PBEsol gives In2GaAl2P5 (#160) (+3.6% strain applied along the [1-100] axis) an atomic volume of 22.7 A^3/atom.
HSE06@PBE predicts that tellurium(II) iodide (#136) (pressure: 0.5 GPa) has a calculated energy gap of 0.90 eV.
LDA predicts that nickel thiogallate (#12) (+0.5% strain applied along the [010] axis) has a maximum local spin moment of 0.831 μ_B.
TPSS predicts that Ca3MnReO7 (I4mm) has a density of states within about 0.4 eV of the Fermi energy of 0.237 states/eV per atom, an electron spin polarization in an energy window around EF of 18.67 % and a maximum local spin moment of 2.855 μ_B.
LDA predicts that BN (P63/mmc) (+2% biaxial strain in the (0001) plane) has a calculated energy gap of 3.29 eV. In experiments on unstrained BN (hexagonal, P63/mmc), the band gap is 5.8 eV (direct).
PET-OMat-S (machine-learned potential) gives Ge5S2Se3 (#166) a bulk elastic modulus of 56 GPa.
SevenNet-0 (machine-learned potential) gives TiNb7 (P2/m) a minimum optical phonon frequency ω_min at the Γ point (imaginary modes negative) of 56.82 cm-1.
GW (G0W0@PBE) predicts that Mg4CBr4 (#139) (pressure: 6 GPa) has a calculated minimum direct energy gap of 1.968 eV.
PBE+D3(BJ) gives TiSn2Se6 (#12) (-1.5% strain applied along the [010] axis) a density of states within about 0.2 eV of the Fermi energy of 0.312 states/eV per atom, a strain energy of 1.420 meV/atom and a uniaxial stress σ (positive in tension) of -1.053 GPa.
LDA gives B2 RuNb a ρ of 10.59 g/cm³, a ⟨dNN⟩ of 2.703 angstrom, an a of 3.121 angstrom and a mean Nb-site bond distance (CN = 8) of 2.703 angstrom. When RuNb (Pm-3m) is measured, a = 3.185 Å (β austenite, B2, high-temperature phase).
PBEsol gives HfNbSi4 (Amm2) a density of states within about 0.2 eV of the Fermi energy of 0.440 states/eV per atom.
PBE predicts that Li8VO6 (R-3) (remark: doubtful) has a density of states within about 0.4 eV of the Fermi energy of 0.234 states/eV per atom and an electron spin polarization in an energy window around EF of 99.74 %.
SCAN gives ilmenite-type MnSnO3 (R-3) a calculated energy gap of 0.64 eV.
CHGNet 0.3.0 (machine-learned potential) gives α-bismuth iron oxide an atomic volume of 12.8 A^3/atom. In the lab, BiFeO3 (R3c) shows a volume of 12.40 Å³/atom (10 K, diffraction).
PET-MAD-S 1.6 (machine-learned potential) gives NaCl-type cadmium(II) telluride a shear modulus (VRH average) of 25.81 GPa, a VRH-averaged elastic modulus E of 66.02 GPa, a VRH Poisson's ratio of 0.279, an isotropic aggregate VP of 3.454 km s⁻¹, a S-wave velocity of the polycrystalline material of 1.912 km s⁻¹ and a Debye temperature from elastic wave velocities of 208.3 K. In experiments on CdTe (F-43m), the shear modulus is 14.2 GPa, the Young's modulus is 36.5 GPa (polycrystal, 298 K, hot-pressed Irtran), the Poisson's ratio is 0.4 and the Debye temperature is 162 K. In experiments on CdTe (zincblende, F-43m), the longitudinal speed of sound is 3.35 km/s and the transverse speed of sound is 1.7 km/s (300 K).
r²SCAN predicts that GaAl4Sb5 (#8) has a hole conductivity effective mass (directional harmonic mean) of 0.177 m_e.
SevenNet-l3i5 (machine-learned potential) gives HfMo2N3 (#187) a bulk elastic modulus of 296 GPa.
PBE gives α-caesium lead iodide an atomic volume of 53.4 A^3/atom. Experimentally, CsPbI3 (Pnma) has a volume of 44.51 Å³/atom (295 K, diffraction).
PBEsol predicts that CoAu2Cu (#12) has a density of states within about 0.2 eV of the Fermi energy of 1.013 states/eV per atom, a Fermi velocity averaged over the Fermi surface of 2.699 10⁵ m/s, an electron spin polarization in an energy window around EF of -71.51 % and a maximum local spin moment of 1.702 μ_B.
PET-OMat-S (machine-learned potential) predicts that TaNb3C4 (#12) has a minimum optical phonon frequency ω_min at the Γ point (imaginary modes negative) of 89.43 cm-1.
PBEsol predicts that a two-dimensional structure of CdNi2Br6 (uniaxial strain of +2% in the sheet plane, transverse to the shortest primitive vector, no Poisson relaxation) has an EA of 5.23 eV.
LDA gives α-elemental tin an atomic volume of 33.7 A^3/atom. Measurements on it find a volume of 34.19 Å³/atom (diffraction).
PBE gives RuNiSi (#216) (remark: doubtful: the cell is unstable against strain in DFT) an elastic modulus C11 of 198.7 GPa, an elastic modulus C12 of 187.3 GPa and an elastic modulus C44 of -5.16 GPa.
PBE predicts that Mg4SnSiO8 (#12) has an atomic volume of 10.9 A^3/atom.
PBEsol gives MnFe7B4 (Cmm2) (+2.4% biaxial strain in the (001) plane) an a of 4.233 angstrom, a lattice constant b of 7.253 angstrom, a c lattice constant of 6.948 angstrom, a ρ of 7.615 g/cm³, a ⟨dNN⟩ of 2.139 angstrom and a shortest bond length from Mn to its first coordination sphere of 2.177 angstrom.
PBEsol predicts that Sr2TiNbO6 (P4/mmm) (+3% uniaxial strain along [100], other dimensions held) has a density of states within about 0.2 eV of the Fermi energy of 0.204 states/eV per atom, a strain energy of 11.22 meV/atom and a uniaxial stress σ (positive in tension) of 9.492 GPa.
PBE gives PbCuPF (#123) a formation energy from the elements of -0.59 eV atom⁻¹.
MS2 gives WMo3N4 (#187) a density of states within about 0.2 eV of the Fermi energy of 0.327 states/eV per atom.
PBE predicts that C15 NaPt2 has a shear modulus (VRH average) of 67.68 GPa, a VRH-averaged elastic modulus E of 171.8 GPa, an elastic modulus C11 of 192.2 GPa, an elastic modulus C12 of 90.14 GPa, an elastic modulus C44 of 81.76 GPa and a VRH Poisson's ratio of 0.269.
r²SCAN predicts that SnSi3Ge4 (Cm) (-1.5% biaxial strain in the (100) plane) has a longest Ge bond length in the first coordination shell of 2.588 angstrom and an out-of-plane strain normal to (100) of 0.465 %.
r²SCAN predicts that Pd4Au3Ag2Sn3 (#164) (-2.4% (11-20) biaxial strain) has an atomic volume of 17.3 A^3/atom.
SevenNet-0 (machine-learned potential) gives Fe3Co2Ni7 (#115) (remark: without LO-TO splitting) a highest-frequency Γ mode without LO–TO splitting of 273 cm-1.